HSE06 predicts that CdCl2-type CoCl2 has a calculated smallest direct gap of 4.19 eV. Experiment gives it an optical gap of 3.35 eV (single crystal, charge-transfer absorption edge).
HSE06 predicts that LuGaO3 (P63/mmc) has a calculated smallest direct gap of 4.56 eV.
r2SCANh predicts that PoO2 (Fm-3m) has a calculated smallest direct gap of 4.19 eV, a calculated energy gap including spin-orbit interaction of 1.89 eV, a crystallographic density Dx of 10.00 g/cm³ and an energy above the convex hull of competing phases of 88 meV per atom. Experiment gives it a density of 8.9 g/cm³.
HSE06 predicts that NaInS2 (R-3m) has a calculated smallest direct gap of 3.05 eV, a crystallographic density Dx of 4.00 g/cm³ and an energy above the convex hull of competing phases of -58 meV per atom.
r2SCAN+rVV10 gives Na3WO3N (Pmn21) a calculated smallest direct gap of 3.98 eV.
HSE06 gives LiGaSi2N4 (Cc) a calculated smallest direct gap of 4.90 eV, a crystallographic density Dx of 4.01 g/cm³ and an energy above the convex hull of competing phases of 92 meV per atom.
HSE06 gives Tl2SnAs2O6 (P-3m1) a calculated smallest direct gap of 3.44 eV.
HSEsol gives LiGaSnS4 (I-4) a calculated smallest direct gap of 3.40 eV and a crystallographic density Dx of 3.38 g/cm³.
HSE06 gives Bi2ScGaO6 (Cm) a calculated smallest direct gap of 3.83 eV.
HSE06 gives CsLiTe (P4/nmm) a calculated smallest direct gap of 3.14 eV.
r2SCAN gives Sc2CF2 (R-3m) a calculated smallest direct gap of 1.71 eV.
HSE06 predicts that SrAu2GeSe4 (I222) has a calculated smallest direct gap of 1.14 eV.
HSE06 predicts that Rb3Mg2HgBi3 (Cmme) has a calculated smallest direct gap of 0.29 eV.
HSE06 gives HBr2 (P-1) a calculated smallest direct gap of 3.43 eV.
r2SCAN+U gives AgCoF3 (R-3c) a calculated smallest direct gap of 2.07 eV.
HSE06 predicts that wurtzite ZnS (P63mc) has a calculated smallest direct gap of 3.50 eV. Experimentally, it has a band gap of 3.91 eV (2H, 2 K, gap at Gamma).